{"compound": "RhSn intermetallic", "space_group": "Pnma", "system": "under biaxial strain of +2.4% in the (100) plane", "method": "TM", "theoretical band gap [eV]": 0.00}
{"compound": "Pb2STe", "space_group": "Pmc21", "method": "GGA-PBEsol", "theoretical band gap [eV]": 0.00}
{"compound": "HfCoSi (hafnium cobalt silicide)", "space_group": "Pnma", "system": "under biaxial strain of -2.4% in the (001) plane", "method": "r²SCAN", "volume [Å^3/atom]": 13.8}
{"compound": "HfO₃ (hafnium oxide)", "space_group": "Cmcm", "method": "r²SCAN+D3(BJ)", "longest center-to-vertex distance in the O coordination polyhedron [Å]": 2.179}
{"compound": "cubic perovskite RbMgF3", "space_group": "Pm-3m", "method": "SevenNet-0 (machine-learned potential)", "volume [Å^3/atom]": 14.1}
{"compound": "C10H10O2S2", "space_group": "C2/c", "system": "+0.75% biaxial strain in the (010) plane", "method": "DD-r²SCANH", "theoretical band gap [eV]": 6.37}
{"compound": "MgScBi", "space_group": "P4/nmm", "method": "HSE", "remark": "doubtful: it includes the strain energy of another functional's geometry", "E_form [eV atom⁻¹]": -0.47}
{"compound": "ordered Ga₀.₂₅Sc₀.₂₅Al₀.₅N", "space_group": "I4̄m2", "method": "r²SCANh", "theoretical minimum vertical band gap [eV]": 3.248}
{"compound": "C₁₆H₄Cl₄N₄", "space_group": "P1̄", "system": "under biaxial strain of -0.5% in the (001) plane", "method": "rVV10", "remark": "doubtful", "conduction-band effective mass [m₀]": 5.20}
{"compound": "SnGe₅SeTe₅", "space_group": "Cm", "method": "GGA-PBEsol", "E_form [eV atom⁻¹]": -0.15}
{"compound": "Pb₃SeO₆", "space_group": "R3̄", "method": "SevenNet-l3i5 (machine-learned potential)", "elastic constant C44 [GPa]": 26.12, "Poisson's ratio (Hill)": 0.346, "isotropic aggregate VP [km/s]": 3.411, "vt (polycrystal) [km/s]": 1.655, "elastic Debye temperature θD [K]": 224.1}
{"compound": "Ru2NiSnSi2", "space_group": "P4/mmm", "system": "on the lattice of Ru2NiGeSi2", "method": "HSE", "average DOS within approximately ±0.2 eV of the Fermi level [states/eV per atom]": 0.257, "Poisson's ratio (Hill)": 0.376, "isotropic aggregate VP [km/s]": 6.638, "vt (polycrystal) [km/s]": 2.960, "elastic Debye temperature θD [K]": 431.8}
{"compound": "BaLaTi₂O₅ (barium lanthanum titanium oxide)", "space_group": "P4/mmm", "method": "SevenNet-l3i5 (machine-learned potential)", "lowest q = 0 optical phonon frequency ν_opt (minus sign if imaginary) [cm-1]": 76.05}
{"compound": "Cu₃N (tricopper nitride)", "space_group": "Pm3̄m", "system": "shear strain of +3.6% between the [001] and [110] directions", "method": "HSE", "theoretical minimum vertical band gap [eV]": 1.540, "strain-induced change in total energy [meV atom⁻¹]": 1.276, "shearing stress (τ) [GPa]": 0.818, "experimental value": "Cu3N (Pm-3m): smallest direct gap = 2.21 eV (film, deposited in pure N2 at 3.5 Pa, Tauc plot)"}
{"compound": "Cu₃BiS₄ (copper bismuth sulfide)", "space_group": "P4̄3m", "method": "r²SCAN+rVV10", "average DOS within approximately ±0.2 eV of the Fermi level [states/eV per atom]": 0.578}
{"compound": "Hf4ScGaN2", "space_group": "P-6m2", "system": "+2% uniaxial strain along [1-100]", "method": "HSE", "average DOS within approximately ±0.2 eV of the Fermi level [states/eV per atom]": 0.303}
{"compound": "Ga₃B₂As₅", "space_group": "Imm2", "method": "r²SCAN", "harmonic mean of the directional hole effective masses [m₀]": 0.158}
{"compound": "Na₃BiAs₆Se₁₂", "space_group": "P3̄", "method": "r²SCAN+rVV10", "conduction-band effective mass [m₀]": 0.31}
{"compound": "C₄H₅N₃O₂", "space_group": "P1", "system": "uniaxial [010] strain of -1%", "method": "HSE06+D3", "remark": "doubtful", "conduction-band effective mass [m₀]": 2.56}
{"compound": "NaZnSb (sodium zinc antimonide)", "space_group": "P4/nmm", "method": "rSCAN", "average DOS within approximately ±0.2 eV of the Fermi level [states/eV per atom]": 0.085}
{"compound": "ZrTa₂WC₄ (zirconium tantalum tungsten carbide)", "space_group": "C2/m", "method": "r²SCAN", "density ρ [g/cm³]": 12.57, "average nearest-neighbour interatomic distance [Å]": 2.210, "a-axis lattice constant [Å]": 10.53, "lattice constant b [Å]": 3.168, "unit-cell parameter c [Å]": 5.508, "β (conventional cell) [°]": 99.99}
{"compound": "AuCuCoSn intermetallic", "space_group": "Ama2", "method": "PET-OMat-S (machine-learned potential)", "bulk modulus B0 [GPa]": 106}
{"compound": "CaCoNiSi₂ (calcium cobalt nickel silicide)", "space_group": "P4₂/mmc", "method": "r²SCAN", "optical reflectivity at a wavelength of 589 nm [%]": 47.52, "optical constant n at 589 nm": 2.211, "k (589 nm)": 2.558, "optical constant n at 193 nm": 1.814, "k (193 nm)": 1.629}
{"compound": "IrCo₅ intermetallic", "space_group": "P6̄2m", "method": "r²SCAN+rVV10", "magnetic moment [μB/atom]": 1.61}
{"compound": "W₂CoPt₉ intermetallic", "space_group": "P4/mmm", "method": "LDA (VWN)", "magnetic moment [μB/atom]": 0.13}
{"compound": "Ba4Ni", "space_group": "Pm-3m", "method": "GGA-PBEsol", "Poisson's ratio (Hill)": 0.230, "isotropic aggregate VP [km/s]": 2.533, "vt (polycrystal) [km/s]": 1.499, "elastic Debye temperature θD [K]": 137.5}
{"compound": "BiNi₂GaO₆ (bismuth nickel gallium oxide)", "space_group": "R3", "method": "PBEsol+DMFT", "largest lasting magnetic moment of any d shell in the paramagnetic regime [μ_B]": 1.750, "largest instantaneous d-shell magnetic moment [μ_B]": 1.838}
{"compound": "Ag₃In intermetallic", "space_group": "I4/mmm", "method": "PET-OMAD-S (machine-learned potential)", "volume [Å^3/atom]": 17.8, "experimental value": "Ag3In (Pm-3m): volume = 17.79 Å³/atom (diffraction)"}
{"compound": "Ti₂TaMo₅ intermetallic", "space_group": "P4/mmm", "method": "r²SCAN", "E_form [eV atom⁻¹]": -0.10}
{"compound": "KTlRuF₆ (potassium thallium ruthenium fluoride)", "space_group": "F4̄3m", "method": "r²SCAN", "volume [Å^3/atom]": 16.5}
{"compound": "Co₃Ga₂In₂ intermetallic", "space_group": "R3̄m", "system": "under biaxial strain of -1.5% in the (101̄0) plane", "method": "PET-OMat-S (machine-learned potential)", "strain-induced change in total energy [meV atom⁻¹]": 3.957, "average of the two in-plane principal stresses (tension taken as positive) [GPa]": -2.655}
{"compound": "In₂BiTe (indium bismuth telluride)", "space_group": "P4/mmm", "method": "PET-OMat-S (machine-learned potential)", "remark": "without LO-TO splitting", "maximum zone-center phonon frequency (no LO-TO splitting) [cm-1]": 98}